AgCdCuS3SeSn (P1) | r²SCAN | cell length a: 5.639 Å | unit-cell parameter b: 5.653 Å | lattice constant c: 7.112 Å | density: 5.085 g cm⁻³ | average nearest-neighbor distance ⟨dNN⟩: 2.401 Å | minimum first-shell distance around Sn: 2.443 Å
GaAlN2 (R-3m) | r²SCAN | cell length a: 2.922 Å | lattice constant c: 14.32 Å | density: 5.868 g cm⁻³ | average nearest-neighbor distance ⟨dNN⟩: 2.052 Å | minimum first-shell distance around N: 2.037 Å | maximum first-shell bond length around nitrogen: 2.097 Å
Ag2AlF5 (Immm) | r²SCAN | cell length a: 3.689 Å | unit-cell parameter b: 5.638 Å | lattice constant c: 9.928 Å | density: 5.431 g cm⁻³ | average nearest-neighbor distance ⟨dNN⟩: 1.957 Å
CoIrMo2Ru2Si6 (Fmm2) | r²SCAN | cell length a: 7.944 Å | unit-cell parameter b: 8.037 Å | lattice constant c: 11.38 Å | density: 7.442 g cm⁻³ | average nearest-neighbor distance ⟨dNN⟩: 2.385 Å | minimum first-shell distance around Ir: 2.478 Å
Hf2In2N (R-3m), at 12 GPa | r²SCAN | cell length a: 3.152 Å | lattice constant c: 29.91 Å | density: 11.63 g cm⁻³ | average nearest-neighbor distance ⟨dNN⟩: 2.416 Å | minimum first-shell distance around N: 2.207 Å | maximum first-shell bond length around nitrogen: 2.207 Å
Sn2PtS4Se2 (C2/m), +1% biaxial strain in the (100) plane | r2SCAN+D3(BJ) | cell length a: 12.91 Å | unit-cell parameter b: 3.721 Å | lattice constant c: 8.937 Å | density: 5.782 g cm⁻³ | average nearest-neighbor distance ⟨dNN⟩: 2.483 Å | minimum first-shell distance around S: 2.385 Å
O6SbScSr2 (I4/m) | r²SCAN | cell length a: 5.662 Å | lattice constant c: 8.126 Å | density: 5.583 g cm⁻³ | average nearest-neighbor distance ⟨dNN⟩: 2.118 Å | minimum first-shell distance around Sc: 2.082 Å | maximum first-shell bond length around scandium: 2.085 Å [experiment: O6SbScSr2 (tetragonal): density = 5.49 g/cm³]
Br4InNa2Tl (P2/m), +1.5% uniaxial strain along [100] | HSE06 | cell length a: 7.806 Å | unit-cell parameter b: 4.422 Å | lattice constant c: 7.949 Å | density: 4.377 g cm⁻³ | average nearest-neighbor distance ⟨dNN⟩: 3.118 Å | minimum first-shell distance around Br: 3.040 Å
fergusonite yttrium niobate | r²SCAN | cell length a: 7.083 Å | unit-cell parameter b: 10.98 Å | lattice constant c: 5.093 Å | density: 5.527 g cm⁻³ | average nearest-neighbor distance ⟨dNN⟩: 1.952 Å | cell angle beta (conventional cell): 131.8 degrees [experiment: a = 7.645, b = 10.999, c = 5.317 Å (structure refinement by Weitzel & Schröcke, on the paper's own axes), density = 5.52 g/cm³]
ordered In0.25Ga0.75Sb0.75As0.25 (Pmm2), -0.75% uniaxial strain along [100] | r²SCAN | cell length a: 4.295 Å | unit-cell parameter b: 8.703 Å | lattice constant c: 6.122 Å | density: 5.545 g cm⁻³ | average nearest-neighbor distance ⟨dNN⟩: 2.599 Å | minimum first-shell distance around As: 2.500 Å
BeCu2S3SeSn (P1), at 5 GPa | HSE06 | cell length a: 5.286 Å | unit-cell parameter b: 5.318 Å | lattice constant c: 6.376 Å | density: 4.899 g cm⁻³ | average nearest-neighbor distance ⟨dNN⟩: 2.179 Å | minimum first-shell distance around S: 2.071 Å
Ga2Ge2La (P-3m1) | r²SCAN | cell length a: 4.396 Å | lattice constant c: 6.812 Å | density: 6.170 g cm⁻³ | average nearest-neighbor distance ⟨dNN⟩: 2.667 Å